Computed values

| Compound | Space group | Case | observed | Functional | Remark | Result |
|---|---|---|---|---|---|---|
| BaB2HfO6 | R-3 | - | - | GGA-PBEsol | - | theoretical direct gap Eg,dir 4.818 eV |
| Ni5Mg | Cmmm, No. 65 | - | - | EAM (force field) | without LO-TO splitting | highest optical phonon frequency at Γ 393 cm⁻¹ |
| beta-PbO | Pbcm | - | volume = 19.30 Å³/atom (diffraction) | r²SCAN+rVV10 | - | V/N 19.2 Å^3/atom |
| ordered In0.25Ga0.5Al0.25As0.5P0.5 | P2, No. 3 | - | - | GFN1-xTB (tight binding) | - | V/N 23.2 Å^3/atom |
| Sn3NO4F3 | R3, No. 146 | pressurized to 10 GPa | - | HSE | - | lowest zone-centre optic mode frequency (negative when imaginary) 58.89 cm⁻¹ |
| Cs2LiAlCl6 | Fm-3m | on the lattice of Cs2LiScCl6 | - | evGW@r²SCAN | - | theoretical band gap 7.44 eV |
| GePb8C | R3m, No. 160 | - | - | r²SCAN+rVV10 | - | ΔEf 0.62 eV atom⁻¹ |
| CsAsSTe | R3m, No. 160 | - | - | DFT-LDA | - | lowest zone-centre optic mode frequency (negative when imaginary) 42.38 cm⁻¹ |
| YTlSe2 | P63/mmc | - | - | DD-RSH-CAM | - | theoretical band gap 1.94 eV |
| BeTe | Cmc21 | - | BeTe (F-43m): band gap = 2.8 eV (indirect) | RS-DDH | - | theoretical band gap 3.04 eV |
| Sc2O3 (scandium oxide) | R-3, No. 148 | - | Sc2O3 (Ia-3): thermal conductivity = 18 W/(m K) (single crystal, undoped), thermal conductivity = 16.5 W/(m K) (295 K); Sc2O3 (bixbyite, Ia-3): thermal conductivity = 16.5 W/(m K) (303 K, undoped) | GGA-PBEsol | - | lowest zone-centre optic mode frequency (negative when imaginary) 191.9 cm⁻¹; isotropic average of the lattice thermal conductivity tensor at 300 K 10.67 W m⁻¹ K⁻¹; phonon thermal conductivity κph in the plane normal to c at 300 K 12.18 W m⁻¹ K⁻¹; κph ∥ c at 300 K 7.653 W m⁻¹ K⁻¹; orientation-averaged phonon thermal conductivity at 300 K for isotopically pure material 10.68 W m⁻¹ K⁻¹ |
| Bi3Al3Cd2ZnTe3 | Cm, No. 8 | - | - | HSE | - | V/N 32.5 Å^3/atom |